compound, space group, system, method, longitudinal speed of sound in a polycrystal [km/s], transverse speed of sound in a polycrystal [km/s], elastic Debye temperature [K], experiment
YGaN₂, No. 156, -2% biaxial strain in the (0001) plane, PBEsol, 5.834, 2.484, 344.0, -
Cr3Si-type Nb₃Sb, -, -, PBEsol, 5.769, 3.115, 395.4, Debye temperature = 345 K (by calorimetry)
ordered Rb₀.₇₅K₀.₂₅Cl, No. 221, -, PBE, 3.299, 1.845, 184.1, "Rb0.75K0.25Cl (alloy, rock salt, Fm-3m): longitudinal speed of sound = 3.203 km/s (300 K, Hill average from single-crystal stiffnesses, resonance), transverse speed of sound = 1.733 km/s (300 K, Hill average from single-crystal stiffnesses, resonance)"
CuAl₃, No. 221, -, PET-OMAD-S (machine-learned potential), 5.638, 2.878, 391.8, -